Crystal	Symmetry	System	experimental value	Method	Remark	Result
zincblende cadmium(II) oxide	-	biaxially strained by -2% in the (110) plane	unstrained CdO (Fm-3m): volume 12.94 Å³/atom (diffraction)	DFT (PBE)	-	mean atomic volume 16.8 A^3/atom
Al₂PSb	No. 160	at a pressure of 8 GPa	-	DFT (r2SCAN)	-	frequency of the lowest Γ-point optical mode (negative values denote imaginary frequencies) 65.16 cm⁻¹
W2Se3Te	-	sheet, +3.2% biaxial strain in its plane	-	RPBE	doubtful	E_vac − E_VBM 4.76 eV
WGeSi	No. 12	-	-	DFT (PBEsol)	-	mean atomic volume 14.1 A^3/atom
fcc nickel	-	-	volume 10.94 Å³/atom (293 K, diffraction)	rSCAN	-	mean atomic volume 10.5 A^3/atom
TlSbO₂	No. 99	biaxially strained by -1.5% in the (001) plane	-	PBEsol+D3(BJ)	-	computed Eg 0.48 eV
Cs2CrVF10	Pmc21	-	-	PBE+U	-	formation energy from the elements -3.04 eV atom⁻¹
Mg₃CdO₄	No. 156	+3.6% [0001]/[112̄0] shear strain	-	DFT (PBE)	-	computed Eg 1.21 eV
SnSiO4	Pmma	at 6 GPa	-	rigid-ion Morse (force field)	-	mean atomic volume 21.2 A^3/atom
3C-silicon carbide	No. 216	(111) in-plane biaxial strain of +3%, no out-of-plane cell relaxation	unstrained SiC (zincblende, F-43m): electron mass 0.31 m_e	GFN1-xTB (tight binding)	-	effective mass of electrons 0.44 m₀
NiSrOS	No. 47	-	-	revPBE	-	D(E) averaged from about 0.2 eV below to about 0.2 eV above EF 0.729 states/eV per atom; average vF 2.831 10⁵ m/s
orthorhombic tridymite (silicon dioxide)	No. 20	biaxially strained by +2% in the (001) plane	unstrained SiO2 (P42/mnm): optical gap 8.75 eV (single crystal, 290 K, optical absorption threshold)	RPBE	-	computed lowest direct band-gap energy E_dir 5.401 eV
ScAuGe	P63mc	+3% biaxial strain in the (11-20) plane	unstrained ScAuGe (P63mc): volume 18.34 Å³/atom (diffraction)	DFT (r2SCAN)	-	mean atomic volume 19.3 A^3/atom
Sn2CTe6	C222	at 3 GPa	-	DFT (PBE)	-	mass per unit volume 4.804 g/cm3; avg. NN distance rNN 2.458 Å; shortest center-to-vertex distance in the Te coordination polyhedron 2.176 Å; relative volume change -13.12 %
Mo₂W₃Si₁₀	No. 69	+3.6% [100]/[001] shear strain	-	SCAN	-	D(E) averaged from about 0.4 eV below to about 0.4 eV above EF 0.103 states/eV per atom
marcasite ruthenium diphosphide	-	-	-	DFT (PBEsol)	-	bulk modulus B0 208 GPa
HfGe₂SiO₈	No. 47	+1.5% strain along [001], no Poisson relaxation	-	DFT (PBEsol)	-	effective mass of electrons 0.33 m₀
MgO	Fm-3m	+1.2% biaxial strain in the (111) plane	-	rigid-ion Morse (force field)	-	E(ε) − E(0) 2.859 meV per atom; direction-averaged in-plane stress σip (positive for tension) 3.927 GPa
Sn₃Ti₂O₁₀	No. 65	-	-	DFT (r2SCAN)	-	mean atomic volume 11.4 A^3/atom
Ta2TiVC4	P2/m	+1% biaxial strain in the (001) plane	-	DFT (PBE)	-	mean atomic volume 10.5 A^3/atom
Ag₂Mg	No. 12	-	-	DFT (PBEsol)	-	D(E) averaged from about 0.2 eV below to about 0.2 eV above EF 0.269 states/eV per atom
ZrTiGe2Si2	P2	-1% biaxial strain in the (001) plane	-	DFT (r2SCAN)	-	mean atomic volume 15.9 A^3/atom
CdHgC₂O₆	No. 148	biaxially strained by +3% in the (0001) plane	-	DFT (PBE)	-	out-of-plane strain normal to (0001) -4.346 %
ditantalum silicide	No. 140	-	-	MACE-MPA-0 (machine-learned potential)	-	mean atomic volume 16.2 A^3/atom